Within r²SCAN+rVV10, the (0001) face of Mn3Sn (P63/mmc) (8.5-Å-thick slab) (remark: doubtful) is found to have a WF of 4.4 eV. The (10-10) face of trinickel carbide (R-3c) (3.9-Å-thick slab) was studied in r²SCAN, where its WF equals 4.9 eV. The (10-10) face of CaGa2 (P63/mmc) (11.7-Å-thick slab) was studied in GGA-PBE (remark: doubtful: the cells may differ in a second way, such as a distortion that only some of them made, so their differences needn't come from the stated change), where its WF equals 4.2 eV. The (010) face of ordered Hf0.5Ti0.5N (Pmmn) (8.7-Å-thick slab) was studied in LDA, where its WF equals 2.6 eV. Within r²SCAN, the (11-20) face of HfTaNb2N4 (P3m1) (6.0-Å-thick slab) is found to have a WF of 4.0 eV. The (111) face of nickel (12.2-Å-thick slab) was studied in GGA-PBE, where its WF equals 5.0 eV. When it is measured, the work function is 5.42 eV ((111) face, photoemission). Within GGA-PBEsol, the (100) surface of TiTaSi2 (Immm) (3.5 Å film) is found to have a WF of 3.7 eV. Within HSE03, As incorporated on the S sublattice (As_S) in a sheet of germanium(II) sulfide (on 1 of 16 sublattice sites) (remark: doubtful) is found to have a WF of 4.8 eV. Within r²SCAN, the (010) face of PtNiGeSi (P21/m) (5.3-Å-thick slab) is found to have a WF of 4.8 eV. Within GGA-PBEsol, the (001) surface of PdNiGe (P4/nmm) (12.4 Å film) is found to have a WF of 4.4 eV. Within GGA-PBE, the (001) face of D0a TaNi3 (9.1-Å-thick slab) is found to have a WF of 4.4 eV. Within GGA-PBE, the (10-11) face of LiAg3 (P63/mmc) (10.1-Å-thick slab) is found to have a WF of 3.5 eV. The (110) face of FePt2Hg (P4/mmm) (8.1-Å-thick slab) was studied in r²SCAN, where its WF equals 4.8 eV. The (110) face of rock-salt scandium monosulphide (5.5-Å-thick slab) was studied in r²SCAN, where its WF equals 2.7 eV. Within GGA-PBE, the (10-10) face of tantalum(III) nitride (P63/mmc) (7.6-Å-thick slab) is found to have a WF of 4.3 eV. As measured, TaN (phase not stated) has a work function of 4.3 eV (film, approximate, gate metal). The (010) face of TiW (Cmmm) (9.0-Å-thick slab) was studied in GGA-PBE, where its WF equals 4.2 eV. Within LDA, a (111)-cut slab of elemental rhodium (thickness ≈ 11 Å) is found to have a WF of 5.6 eV. Within optB88-vdW, the (001) face of Ba2IrO4 (I4/mmm) (6.5-Å-thick slab) is found to have a WF of 2.1 eV. Within rev-vdW-DF2, a sheet of graphite (C) (P63/mmc) (3 layers) is found to have a WF of 4.5 eV. Experiment gives C (graphene, P63/mmc) a work function of 4.46 eV (monolayer, threshold X-PEEM). Within GGA-PBE, the (010) surface of BaSrCuO3 (Imm2) (4.0 Å film) is found to have a WF of 2.8 eV. Within GGA-PBE, the (11-20) face of ordered Zr0.5Ti0.5N (R-3m) (7.8-Å-thick slab) is found to have a WF of 2.7 eV. Within PBEsol+D3, an atomically thin sheet of CuSbPCl (P3m1) (3L) (remark: doubtful) is found to have a WF of 6.3 eV. Within GGA-PBEsol, the (110) face of Hf2TiC2O (I4/mmm) (6.8-Å-thick slab) is found to have a WF of 3.2 eV. The (111) face of δ-titanium(II) hydride (7.7-Å-thick slab) was studied in GGA-PBEsol, where its WF equals 4.2 eV. Within PBE+D3, the (110) face of lanthanum hexaboride (Pm-3m) (14.7-Å-thick slab) is found to have a WF of 5.0 eV. When it is measured, the work function is 2.5 eV (single crystal, (110) face). The (100) face of orthorhombic copper diselenide (12.7-Å-thick slab) was studied in r²SCAN, where its WF equals 5.2 eV. The (100) face of ordered Hf0.5Ti0.5GeSi (C2) (8.8-Å-thick slab) was studied in LDA, where its WF equals 4.3 eV. The (0001) surface of Li5Sn2 (R-3m) (13.2 Å film) was studied in r²SCAN, where its WF equals 3.5 eV. Within r²SCAN, the (010) face of PtNiSi2 (Pmc21) (11.5-Å-thick slab) is found to have a WF of 4.7 eV. The (110) surface of NiH (Fm-3m) (6.5 Å film) was studied in LDA, where its WF equals 4.3 eV. The (100) face of NbSiAs (P4/nmm) (5.3-Å-thick slab) was studied in r²SCAN, where its WF equals 4.6 eV. The (10-10) face of Ti2CN (R-3m) (3.5-Å-thick slab) was studied in rev-vdW-DF2, where its WF equals 3.5 eV.